monoclinic ordered Ga$_{0.625}$Al$_{0.375}$As$_{0.25}$Sb$_{0.75}$ [Pm, no. 6], uniaxial strain ∥ [010]: +0.8% by PET-OMat-S+D3(BJ) (machine-learned potential) => V/N 27 Å3/atom
Al2SeS [Pmn21] by MACE-MPA-0 (machine-learned potential) (remark: doubtful: it relaxed to a cell whose proportions differ from the given one's by over 8%) => V/N 25 Å3/atom
trigonal ordered ZnS$_{0.25}$Se$_{0.5}$Te$_{0.25}$ [P3m1, no. 156] by SevenNet-0 (machine-learned potential) => V/N 24 Å3/atom
AgPt2SbO4 [Immm] by GGA-PBEsol => V/N 13 Å3/atom
cubic WCdSr$_2$O$_6$, 2 GPa by PET-OMAD-S+D3(BJ) (machine-learned potential) => V/N 13 Å3/atom
monoclinic GaSc$_4$YN$_6$ [Cm, no. 8] by r²SCAN => V/N 12 Å3/atom
tetragonal ordered Zn$_2$Ge$_{0.5}$Si$_{0.5}$O$_4$ [I-4, no. 82], uniaxial strain ∥ [001]: +1.5% by rigid-ion Morse (force field) => V/N 12 Å3/atom
bct Sn [I4/mmm] by LDA+SOC => V/N 26 Å3/atom [expt.: volume = 29.51 Å³/atom (diffraction)]